With r2SCAN+rVV10, we obtain for Dy-doped monoclinic Hf0.5Zr0.5O2 (P21/c) with Dy on 6.25% of cation sites and charge-compensating vacancies on 1.56% of O sites (zero stress, one Hf15Zr15Dy2O63 special quasirandom structure (SQS)) a monoclinic cell angle of 99.2 ° and a unit-cell volume per cation site of 35.16 Å3.
With HSE06 on r2SCAN geometries, we obtain for an O atom (bonded to 3 Ga; 2.79 Å from the defect) at an O vacancy (charge +2; the missing O was bonded to 3 Ga; nearest metals Ga at 2.6 Å, Ga at 2.8 Å, Ga at 2.8 Å, Ga at 3.0 Å and Ga at 3.2 Å) in amorphous-phase Ga2O3 (remark: such values missed their lab check; a learned potential made the glass) a ¹⁷O C_Q of 5.66 MHz.
Calculations on a Ti-for-Al substitution (Ti_{Al}) in zinc-blende aluminium phosphide in F-43m (net charge +1 e) with r²SCAN yield a Ti off-centering distance d_off of 0.01 Å.
Calculations on the Ti(N(CH3)2)4/SiH2I2 thermal ALD process for TiSi2 on Si-terminated TiSi2(111) (C54 phase) (doses: 10 Pa for 2 s then 100 Pa for 10 s, with 5 s purges) with a mean-field microkinetic model on optB88-vdW//rev-vdW-DF2 (worse than guessing on published processes) (remark: this model missed its lab check; growth from the precursor alone may be false; the model has no sink for the precursor's carbon, so any that stays limits growth; saturation is unsure, as dense layers rebuild the surface; no growth of TiSi2, with solid SiC favoured; that may be false, as this functional puts deposition too far uphill) yield a net Si deposition per ALD cycle at 100 °C of 0.00 atoms/nm² and a net Ti deposition per ALD cycle at 100 °C of 0.00 atoms/nm².
With unimolecular rate theory on PBE0-D3(BJ), we obtain for gaseous cyclo[C(CH(CH3)2)CH2CH2C(CH3)CHCH] (10 Pa in N2 diluent (100 Pa)) (remark: the same calculation in ωB97M-V missed its lab check on main-group rates; faster routes may be missing) a log₁₀ k_uni,tot (s⁻¹), upper bound for one-step decomposition at T = 100 °C of -17.6, a log₁₀ k_uni,tot (s⁻¹), upper bound for one-step decomposition at T = 200 °C of -9.8, a log₁₀ k_uni,tot (s⁻¹), upper bound for one-step decomposition at T = 300 °C of -4.7, a log₁₀ k_uni,tot (s⁻¹), upper bound for one-step decomposition at T = 400 °C of -1.1 and a temperature for an upper-limit total one-step unimolecular decomposition rate of 0.01 s⁻¹ of 370 °C.
With ωB97X-D3(BJ), we obtain for gaseous TaO2⁺ (singlet, cation of: tantalum dioxide) a harmonic frequency 1 of 3 (lowest to highest) of 379 cm-1, a harmonic frequency 2 of 3 (lowest to highest) of 1030 cm-1 and a harmonic frequency 3 of 3 (lowest to highest) of 1099 cm-1.
Calculations on interstitial Mg in diamond cubic Si in Fd-3m (charge +2) with r²SCAN yield a Mg–Si interatomic distance (4 closest Si neighbours) of 2.50 Å, a stretching force constant between magnesium and each of its 4 nearest silicon atoms of 5.2 eV/Å², an interatomic distance r between Mg and its 5th–10th closest Si atoms of 2.78 Å and a Mg–Si stretching force constant for the 5th to 10th nearest Si atoms of 2.0 eV/Å².
Calculations on Mo in place of one Si atom 4.2 Å below the Si-terminated MnP-type RhSi(011) surface (axes b < a < c) with rev-vdW-DF2 (remark: this method missed its lab check on pure metals; a whole plane shifted sideways, so it may depend on the slab's size) yield a Mo-for-Si substitution energy vs. solid molybdenum and silicon of 3.30 eV.
Calculations on an O vacancy in amorphous In-Ga oxide (In:Ga = 1:2) (Fermi level at the conduction band minimum, against ½O2) with r²SCAN (remark: a learned potential made the glass; not checked against measurements; some of its traps are shallow in r2SCAN, and may ionise in a larger cell) yield a site-to-site standard deviation of the formation energy in charge state 0 of 0.38 eV.
Calculations on a Hf atom (in Cl3H2HfO3Zr; bonded to 2 O and 3 Cl) of the adsorbed product of the step Zr-O-H* + HfCl4 → Zr-O-HfCl3* + HCl (earlier: ZrCl4 binds at O-H and loses Cl as HCl, then H2O replaces the grafted group's Cl with OH, releasing HCl (three times)) on (101) surface of α-cristobalite SiO2 with a single-silanol density of 4.9 nm⁻² (surface coverage 0.61 nm⁻²) with r2SCAN ΔSCF on r2SCAN+rVV10 geometries (remark: not checked against measurements; the product may have lower forms; less sure for a transition metal in a compound) yield a ΔE_B(Hf 4f7/2) relative to Hf bound to 4 Cl in HfCl4(g) of -1.25 eV, a Hf 4f7/2 initial-state shift vs. Hf bound to 4 Cl in HfCl4(g) of -0.63 eV and a final-state relaxation contribution to the Hf 4f7/2 chemical shift from hafnium bonded to 4 chlorine atoms in the free HfCl4 molecule of -0.62 eV.
With r2SCAN+rVV10, we obtain for tetragonal P42/nmc HfO2 with Y substituting 12.5% of the cation sites and charge-compensating vacancies on 3.12% of the O sites (zero stress, one Hf28Y4O62 special quasirandom structure (SQS)) (remark: the tetragonal cell is distorted, and is tetragonal only on average) a unit-cell volume per cation site of 33.37 Å3.
Calculations on an unsupported (110) nanosheet comprising 2 cationic layers of t-HfO2 (P42/nmc) (planes indexed using lattice constants 3.6, 3.6, 5.2 Å, after adsorption of 2 H2O on each face of the 26 Å² cell) with r2SCAN+rVV10 (remark: this method missed its lab check; the bare film was held to its symmetry) yield an average adsorption energy E_ads per H2O molecule, referenced to the clean slab (negative if favourable) of -2.782 eV.
Calculations on an O atom (bonded to 1 Ga at 1.85 Å and 2 Hf at 2.00 to 2.15 Å; 0.4 Å into the amorphous HfO2 from the interface) in a stack of a-HfO2/a-In3GaZn2O8 stack with PBEsol ΔSCF on HSE06 geometries (remark: atoms' shifts narrowly missed their lab check; one small model of the interface; includes this model's interface dipole) yield an O 1s core-electron binding energy shift (ΔCEBE), with the a-In3GaZn2O8 interior average set to zero of 0.48 eV, a ΔE_B(O 1s, initial state) relative to the amorphous In3GaZn2O8 interior mean of 0.14 eV and a final-state part of the O 1s CLS (vs. a-In3GaZn2O8 interior mean) of 0.34 eV.
Calculations on a single gas-phase pair of neutral Ru and Pd atoms (lowest electronic state found, positive when Pd carries the partial positive charge) with scalar-relativistic r2SCAN yield a dipole moment with the atoms 1.4 Å apart of -0.33 D, a dipole moment with the atoms 1.5 Å apart of -1.50 D, a dipole moment with the atoms 1.6 Å apart of -1.11 D, a dipole moment with the atoms 1.8 Å apart of -0.53 D, a dipole moment with the atoms 2 Å apart of -0.48 D and a dipole moment with the atoms 2.2 Å apart of -0.51 D.
Calculations on gaseous InMe(acac)⁻ (anion of: (acetylacetonato)(methyl)indium) with ωB97M-V//ωB97X-D3(BJ) yield a spin multiplicity of the lowest electronic state of 1.
With transition-state theory on optB88-vdW//r2SCAN+rVV10 (no better than guessing on published processes), we obtain for the initial uptake of bis(ethylcyclopentadienyl)ruthenium after the inhibitor iodoethane (100 Pa; a layer with a one-molecule gap in each cell wherever it stays) on bare Ru(0001) versus amorphous Si3N4 with 4.3 NH2 and 4.3 NH per nm² (precursor at 10 Pa) (remark: r2SCAN+rVV10 missed its lab check on sticking probabilities; first steps on ideal surfaces, not a film's selectivity; one patch of a glass that a learned potential made; the slab has a lower form; this approach missed its lab check on selectivity; uptake on Ru(0001) may be too high; uptake on Si3N4 is rough) a log10 of the Ru(0001)/Si3N4 uptake rate ratio at 150 °C of 20.4, a log10 of the Ru(0001)/Si3N4 uptake rate ratio at 250 °C of 17.5 and a log10 of the Ru(0001)/Si3N4 uptake rate ratio at 350 °C of 15.5.
With r2SCAN+rVV10, we obtain for HfO2 in the polar orthorhombic Pca2_1 structure with Gd replacing 6.25% and Ti replacing 3.12% of the cations, charge-balanced by vacancies on 1.56% of the O sites (cell relaxed to zero stress, single Hf29Gd2TiO63 SQS, all units switched together through Pbcm, oxygen penetrating the cation planes) (remark: this method missed its lab check; real films switch at far lower fields) a forward intrinsic coercive field (maximum-slope estimate from the switching path) of 16.6 MV/cm and an intrinsic switching field from the maximum slope of the energy path, backward of 19.0 MV/cm.
With r²SCAN, we obtain for an O atom (bonded to 1 In, 2 Ga and 1 Zn; 3.93 Å from the defect) at an O vacancy holding one H (charge -1; as H on metal; the missing O was bonded to 1 In and 2 Ga; nearest metals Ga at 1.6 Å, In at 2.3 Å, Ga at 2.6 Å, Zn at 3.5 Å and Ga at 3.5 Å) in low-density a-InGaZnO4 (ρ = 5.53 g/cm³) (remark: such values missed their lab check; a learned potential made the glass; metals trap two of the electrons, and in HSE06 such forms are almost never as stable as charge +1; includes a lasting rearrangement of the glass) a ¹⁷O C_Q of 3.88 MHz and an electric field gradient asymmetry parameter of 0.52.
With transition-state theory on r2SCAN+rVV10 (no better than guessing on published processes), we obtain for the initial uptake of bis(tert-butylimido)bis(dimethylamido)molybdenum after the inhibitor (dimethylamino)trimethylsilane (100 Pa; a full layer wherever it stays) on bare W(110) versus amorphous Si3N4 with 4.3 NH2 and 4.3 NH per nm² (precursor at 10 Pa) (remark: this method missed its lab check on sticking probabilities; first steps on ideal surfaces, not a film's selectivity; one patch of a glass that a learned potential made; the limits are for a further step that takes 1 s or no time; the slab has a lower form; this approach missed its lab check on selectivity; uptake on W(110) may be too low) a lower bound on the orders of magnitude by which uptake is faster on W(110) than on Si3N4 at 350 °C of -17.9 and a maximum log10 ratio of uptake rates, W(110) over Si3N4, at 350 °C (upper bound) of -16.3.
With PW6B95-D3(BJ)//ωB97X-D3(BJ), we obtain for the metathesis reaction HfF4 + Al(C2H5)3 → Hf(C2H5)F3 + Al(C2H5)2F in the gas phase (remark: not checked against measurements) an enthalpy change from reactants to products at 298 K of 9.9 kJ mol⁻¹.
As measured, PdLi (P-6m2) has a = 2.767, c = 4.149 Å (diffraction). Calculations on PdLi in P-6m2 with RPBE yield an a of 2.8313 Å and a c of 4.2143 Å.
Calculations on a Ga atom (bonded to 4 O and 1 H; to 5 O without the defect; 1.93 Å from the defect) at an O vacancy holding one H (charge +1; as H on metal; the missing O was bonded to 2 In and 2 Ga; nearest metals Ga at 1.8 Å, Ga at 2.0 Å, In at 2.3 Å, In at 2.4 Å and Ga at 3.4 Å) in a-In–Ga–Zn–O with cation ratio In:Ga:Zn = 4:1:1 with LAK on r2SCAN geometries (remark: such values missed their lab check; a learned potential made the glass) yield a ⁷¹Ga NMR quadrupolar coupling parameter C_Q of 37.5 MHz.
With BEEF-vdW on rescaled rev-vdW-DF2 geometries, we obtain for P substituting for one Ru atom at a depth of 3.0 Å in Ru(10-10) (remark: the same calculation in rev-vdW-DF2 missed its lab check on pure metals) a substitution energy of P for Ru (P referenced to gas-phase PH3 minus 3/2 H2, Ru to solid Ru) of 0.57 eV and an energy of the impurity at this site relative to the same kind of site 4.6 Å deep (negative means more stable here) of 0.17 eV.
Calculations on one CO2 molecule in porous organosilicate glass (SiCOH) with a CH3:Si ratio of 2:3 (Si27C18O45H54 model) (bottleneck of one cell, d(center–nearest atom) = 2.5 Å in the unperturbed host, guest–host d_min = 2.64 Å for O···H) with rev-vdW-DF2 on r2SCAN+rVV10 geometries (remark: not checked against measurements; the glass is a bond-switching model; one of the path's saddles is unconfirmed, so the barrier may be too low) yield an E_TS − E_gas for permeation (TS: highest point of the easiest path through the glass, gas: free-gas reference state) of -0.23 eV and an overall diffusion barrier along the optimal minimum-energy path (MEP) through the glass, referenced to the lowest-energy site of 0.11 eV.